{"compound": "InGaPSb", "space_group": "P3m1", "method": "PET-OMAD-S (machine-learned potential)", "shear modulus (Hill average) [GPa]": 22.99, "Young's modulus (Hill average) [GPa]": 60.37, "elastic constant C11 [GPa]": 82.63, "elastic constant C12 [GPa]": 41.35, "elastic constant C13 [GPa]": 30.86, "elastic constant C33 [GPa]": 114.9}
{"compound": "Ga5AlN6", "space_group": "R3", "method": "MACE-MPA-0 (machine-learned potential)", "shear modulus (Hill average) [GPa]": 102.6, "Young's modulus (Hill average) [GPa]": 253.3, "elastic constant C11 [GPa]": 312.7, "elastic constant C12 [GPa]": 105.7, "elastic constant C13 [GPa]": 59.68, "elastic constant C33 [GPa]": 351.5}
{"compound": "Ni", "space_group": "Fm-3m", "measured": "shear modulus 80 GPa, Young's modulus 207 GPa, C11 250.8 GPa (fcc, single crystal, 300 K), C12 147.3 GPa (cubic, single crystal, 298 K), C44 124 GPa (single crystal, resonant frequency in saturating field), Poisson's ratio 0.3 (fcc)", "method": "CHGNet 0.3.0 (machine-learned potential)", "shear modulus (Hill average) [GPa]": 68.71, "Young's modulus (Hill average) [GPa]": 186.4, "elastic constant C11 [GPa]": 268.6, "elastic constant C12 [GPa]": 189.8, "elastic constant C44 [GPa]": 99.70, "Poisson's ratio (Hill average)": 0.356}
{"compound": "ZrWO4", "space_group": "P2/c", "method": "CHGNet 0.3.0 (machine-learned potential)", "shear modulus (Hill average) [GPa]": 24.40, "Young's modulus (Hill average) [GPa]": 69.02, "Poisson's ratio (Hill average)": 0.414, "longitudinal speed of sound in a polycrystal [km/s]": 5.069, "transverse speed of sound in a polycrystal [km/s]": 1.937, "elastic Debye temperature [K]": 268.7}
{"compound": "InAu2Sb3", "space_group": "P3m1", "method": "PET-OMAD-S (machine-learned potential)", "shear modulus (Hill average) [GPa]": 5.62, "Young's modulus (Hill average) [GPa]": 16.33, "elastic constant C11 [GPa]": 75.28, "elastic constant C12 [GPa]": 59.72, "elastic constant C13 [GPa]": 45.20, "elastic constant C33 [GPa]": 64.83}
{"compound": "CeAsO", "space_group": "P4/nmm", "method": "MACE-MPA-0 (machine-learned potential)", "shear modulus (Hill average) [GPa]": 60.55, "Young's modulus (Hill average) [GPa]": 147.8, "elastic constant C11 [GPa]": 173.4, "elastic constant C12 [GPa]": 42.90, "elastic constant C13 [GPa]": 36.84, "elastic constant C33 [GPa]": 214.3}
{"compound": "ordered Sn0.125Ge0.875", "space_group": "P-43m", "system": "using the SnSi7 cell parameters", "method": "GGA-PBE", "shear modulus (Hill average) [GPa]": 42.82, "Young's modulus (Hill average) [GPa]": 112.5, "elastic constant C11 [GPa]": 141.6, "elastic constant C12 [GPa]": 79.93, "elastic constant C44 [GPa]": 53.33, "Poisson's ratio (Hill average)": 0.314}
{"compound": "alpha-Zr", "space_group": "P6_3/mmc", "measured": "shear modulus 35.2 GPa (298 K), Young's modulus 90 GPa, C11 144 GPa (experimental value quoted from Landolt-Börnstein), C12 73.04 GPa (α (hcp), single crystal, 298 K, adiabatic), C13 65.4 GPa (hexagonal, single crystal, 298 K), C33 164.9 GPa (α, hcp, single crystal, 292.85 K, adiabatic)", "method": "PET-MAD-S 1.6 (machine-learned potential)", "shear modulus (Hill average) [GPa]": 31.86, "Young's modulus (Hill average) [GPa]": 84.68, "elastic constant C11 [GPa]": 133.8, "elastic constant C12 [GPa]": 67.31, "elastic constant C13 [GPa]": 46.04, "elastic constant C33 [GPa]": 156.3}
{"compound": "Ag3Al5", "space_group": "Amm2", "method": "PET-OMat-S (machine-learned potential)", "shear modulus (Hill average) [GPa]": 24.77, "Young's modulus (Hill average) [GPa]": 67.30}
{"compound": "W2MoCrN4", "space_group": "P-3m1", "method": "SevenNet-0 (machine-learned potential)", "shear modulus (Hill average) [GPa]": 68.54, "Young's modulus (Hill average) [GPa]": 194.1, "elastic constant C11 [GPa]": 547.0, "elastic constant C12 [GPa]": 374.6, "elastic constant C13 [GPa]": 227.5, "elastic constant C33 [GPa]": 711.1}
{"compound": "MgGa2P2", "space_group": "R-3m", "method": "MACE-MPA-0 (machine-learned potential)", "shear modulus (Hill average) [GPa]": 35.16, "Young's modulus (Hill average) [GPa]": 90.60, "elastic constant C11 [GPa]": 127.4, "elastic constant C12 [GPa]": 45.52, "elastic constant C13 [GPa]": 40.43, "elastic constant C33 [GPa]": 134.5}
{"compound": "layered hexagonal AlN", "measured": "AlN (P63mc): shear modulus 127 GPa (ceramic), Young's modulus 300 GPa (technical ceramic, density 3.0 g/cm3), longitudinal speed of sound 10.72 km/s (ceramic, hot pressed, 1% porosity), transverse speed of sound 6.4 km/s (from the single-crystal elastic constants); AlN (hexagonal, P63mc): Poisson's ratio 0.25 (ceramic)", "method": "PET-OMat-S (machine-learned potential)", "shear modulus (Hill average) [GPa]": 119.3, "Young's modulus (Hill average) [GPa]": 298.3, "energy relative to the wurtzite structure [meV/atom]": 114.6, "Poisson's ratio (Hill average)": 0.251, "longitudinal speed of sound in a polycrystal [km/s]": 10.22, "transverse speed of sound in a polycrystal [km/s]": 5.897}
{"compound": "InAl11", "space_group": "Amm2", "method": "PET-OMat-S (machine-learned potential)", "shear modulus (Hill average) [GPa]": 9.71, "Young's modulus (Hill average) [GPa]": 27.80}
{"compound": "ScGaO3", "space_group": "P63cm", "method": "r²SCAN", "shear modulus (Hill average) [GPa]": 92.20, "Young's modulus (Hill average) [GPa]": 239.4, "elastic constant C11 [GPa]": 294.9, "elastic constant C12 [GPa]": 148.9, "elastic constant C13 [GPa]": 141.8, "elastic constant C33 [GPa]": 324.8}
{"compound": "Mg4Hg2SeSTe4", "space_group": "C2", "method": "PET-OMat-S (machine-learned potential)", "shear modulus (Hill average) [GPa]": 13.51, "Young's modulus (Hill average) [GPa]": 36.20, "Poisson's ratio (Hill average)": 0.340, "longitudinal speed of sound in a polycrystal [km/s]": 3.394, "transverse speed of sound in a polycrystal [km/s]": 1.673, "elastic Debye temperature [K]": 175.9}
{"compound": "ordered InSe0.875S0.125", "space_group": "Pm", "method": "PET-OMAD-S+D3(BJ) (machine-learned potential)", "shear modulus (Hill average) [GPa]": 17.91, "Young's modulus (Hill average) [GPa]": 46.06, "Poisson's ratio (Hill average)": 0.286}